How well do first-principles methods describe MoO2Cl2·H2O (Pmn21)?

Volume. Calculations give 14.99 Å³/atom with r2SCAN+rVV10, 15.73 Å³/atom with r2SCAN and 15.25 Å³/atom with r2SCAN+D4. Measurements give 15.51 Å³/atom (diffraction).